Simulation summary

(110) Si4 Ti1 Zr1 surface (#22), 4.3 Å thick; optB88-vdW (remark: doubtful: it includes the strain energy of another functional's geometry); specific surface energy 1.78 J m-2
As1 Bi3 Ca2 Mg4 (#156), neutral magnesium-on-calcium antisite (6-fold site), vs. pure elements, 30 atoms/cell; DFT-PBEsol; formation energy E_f 1.74 eV
(010) Ge1 O4 Sn1 surface (#65), 6.6 Å thick; DFT-PBE; ⟨d_NN⟩ 1.946 Å; z_max − z_min of the slab's atomic positions 6.098 Å; min. internuclear distance 1.855 Å
(001) B31 manganese monophosphide surface, 5.9 Å thick; DFT-PBEsol; near-Fermi-level density of states (DOS, window half-width ≈ 0.2 eV) 0.829 states/eV per atom; spin polarisation in the vicinity of the Fermi level -34.81 %; max. atomic spin moment m_s 2.348 Bohr magnetons
Ge1 Hf2 Si1 V2 (#99), neutral hafnium vacancy (13-fold site), 24-atom supercell; WC; near-Fermi-level density of states (DOS, window half-width ≈ 0.4 eV) 0.637 states/eV per atom
Be3 S1 Se2 Te1 Zn1 (#8); DFT-PBE; lattice parameter a 7.594 Å; lattice parameter b 7.589 Å; c-axis lattice parameter 5.373 Å; calculated density 4.397 g/cc; ⟨d_NN⟩ 2.256 Å; lattice parameter β (conventional cell) 90.25 degrees
(001) In1 N2 Y1 surface (#141), 11.6 Å thick; DFT-PBEsol; ⟨d_NN⟩ 2.287 Å; z_max − z_min of the slab's atomic positions 9.334 Å; min. internuclear distance 2.244 Å
cesium hexafluorotitanate(IV) (#164); DFT-PBEsol; mean atomic volume 18.1 Å³/atom [experiment: volume = 18.59 Å³/atom (295 K, diffraction)]
As1 Ga2 In1 Sb2 (#156); PBEsol+D3(BJ) (remark: doubtful: it includes the strain energy of another functional's geometry); formation energy -0.02 eV atom⁻¹
As1 Mn2 P1 S6 (#8), two-dimensional crystal, 1L nanosheet; DFT (r2SCAN); max. atomic spin moment m_s 3.584 Bohr magnetons
(0001) rhombohedral yttrium oxide fluoride surface (#166), 12.5 Å thick; DFT-PBEsol; ⟨d_NN⟩ 2.288 Å; z_max − z_min of the slab's atomic positions 10.81 Å; min. internuclear distance 2.248 Å
ScZnGaO4 (R3m), neutral Ga vacancy, 28-atom cell, from the pure elements; DFT-PBE (remark: doubtful: it includes the strain energy of another functional's geometry); formation energy E_f 7.92 eV
(110) cubic aluminium arsenide surface, 8.1 Å thick; DFT (LDA); computed direct gap E_g,dir 1.561 eV [experiment: bulk AlAs (F-43m): smallest direct gap = 3.13 eV (Gamma-Gamma)]
CdTiPAs (R3m), neutral As-on-P antisite, under +1% of biaxial strain in the (0001) plane (on the ordered crystal's own axes), 32-atom cell; DFT-PBEsol; avg. 1NN radial relaxation around the defect (+ outward, − inward) 0.081 Å; largest atomic shift in the host crystal 0.102 Å
C1 Mo1 N2 Nb2 (#187), indium substituting for molybdenum, 1 of 4 replaced; DFT-PBEsol; near-Fermi-level density of states (DOS, window half-width ≈ 0.4 eV) 0.378 states/eV per atom
Ca1 Sb2 Zn2 (#164), neutral calcium vacancy, vs. pure elements, 30 atoms/cell; MACE-MPA-0 (machine-learned potential); formation energy E_f 2.71 eV